DFT results

| formula | symmetry | case | method | remark | result | measured |
|---|---|---|---|---|---|---|
| LaNi4Ge | Cmmm, #65 | - | SG4 | - | volume per atom 14.3 Å^3/atom | - |
| SrMg | Pm-3m, #221 | - | TM | - | average DOS within approximately ±0.2 eV of the Fermi level 0.918 states/eV per atom; mean Fermi velocity ⟨vF⟩ 4.772 10⁵ m/s | - |
| CsAuCdSe2 | Cmme, #67 | (001) biaxial strain, ε = -0.75% | DFT (r2SCAN) | - | maximum first-shell bond length around cadmium 2.701 Å; (001) out-of-plane strain 0.796 % | - |
| LaYPtRh | Amm2, #38 | - | DFT (r2SCAN) | - | ρ 9.495 g/cm³; average distance from each atom to its closest neighbor 2.909 Å; unit-cell edge length a 4.238 Å; b 3.903 Å; unit cell dimension c 11.12 Å; ⟨dNN⟩ (Rh site, 9-fold coordination) 2.991 Å | - |
| Sr2MgIn3 | Cm, #8 | - | MACE-MPA-0 (machine-learned potential) | - | volume per atom 30.3 Å^3/atom | - |
| ordered In1.5Ga0.5S2Te | Cm, #8 | - | SOGGA | - | formation energy -0.39 eV per atom | - |
| LiTaOsSi | F-43m, #216 | - | DFT (PBEsol) | - | B0 216 GPa | - |
| K3InI4 | I4/mmm, #139 | +1% axial strain in the [100] direction | DFT (LDA) | - | volume per atom 39.7 Å^3/atom | - |
| VPd2Zn | P4/mmm, #123 | - | DFT (PBEsol) | - | resistivity ρ at 300 K 15.0 μΩ·cm | - |
| Nb3MoS8 | R3m | -3% biaxial strain in the (0001) plane | vdW-DF-cx | - | average DOS within approximately ±0.4 eV of the Fermi level 0.630 states/eV per atom | - |
| ordered Mo0.5W0.5Se0.75S1.25 | Cm, #8 | - | r²SCAN+D3(BJ) | - | mean interatomic distance between selenium and its 3 nearest neighbouring atoms 2.524 Å; mean interatomic distance between sulfur and its 3 nearest neighbouring atoms 2.404 Å | - |
| YbCo2 | I4_1/amd, #141 | - | DFT (PBEsol) | doubtful | volume per atom 14.3 Å^3/atom | YbCo2 (Fd-3m): volume = 15.04 Å³/atom (diffraction) |
| Pb6SSe3Te2 | Pmm2, #25 | - | hybrid DFT (HSE06) | doubtful: it includes the strain energy of another functional's geometry | formation energy -0.53 eV per atom | - |
| RhRu | Pm-3m, #221 | - | hybrid DFT (HSE06) | doubtful | volume per atom 15.2 Å^3/atom | - |
| LaMgAsO | P4/nmm, #129 | - | DFT (PBEsol) | doubtful | static εr 23.5 | - |
| PtNi5 | P-6m2, #187 | +1.5% biaxial strain parallel to (0001), zero out-of-plane strain | hybrid DFT (HSE06) | doubtful | strain-induced change in total energy 4.705 meV/atom; mean biaxial stress (tension positive) 5.945 GPa | - |
| CsSiS3 | P-1, #2 | - | DFT (r2SCAN) | - | maximum first-shell bond length around sulfur 2.398 Å | - |
| Ba2IrZnN | P4/mmm, #123 | - | DFT (r2SCAN) | - | softest optical mode frequency at q = 0 (negative if unstable) 33.35 cm-1 | - |
| VNi | P2_1/m, #11 | -0.8% axial strain in the [010] direction | r²SCAN+rVV10 | - | average DOS within approximately ±0.2 eV of the Fermi level 1.153 states/eV per atom; mean Fermi velocity ⟨vF⟩ 2.602 10⁵ m/s; strain-induced change in total energy 0.747 meV/atom; uniaxial stress σ (positive in tension) -2.632 GPa | - |
| Ca4SnGeP4 | Cm | - | PET-MAD-S 1.6 (machine-learned potential) | - | ω_max(Γ) of the simulation cell 311.3 cm-1 | - |
| ZrAuBr6 | P-1, #2 | - | r²SCAN+D3(BJ) | - | average DOS within approximately ±0.2 eV of the Fermi level 0.568 states/eV per atom | - |
| Rb5AgO2Te | P4/mmm, #123 | - | HISS | without LO-TO splitting | top zone-centre optical mode 532 cm-1 | - |
| HP-Bi2O3 | - | +1.6% biaxial strain parallel to (0001), zero out-of-plane strain | DFT (r2SCAN) | - | average distance from each atom to its closest neighbor 2.119 Å; d_min(O–first shell) 2.114 Å; maximum first-shell bond length around oxygen 2.406 Å | - |
| SrPdO3 | C2/m, #12 | - | PBEsol0 | - | computed Eg (direct) 4.160 eV | - |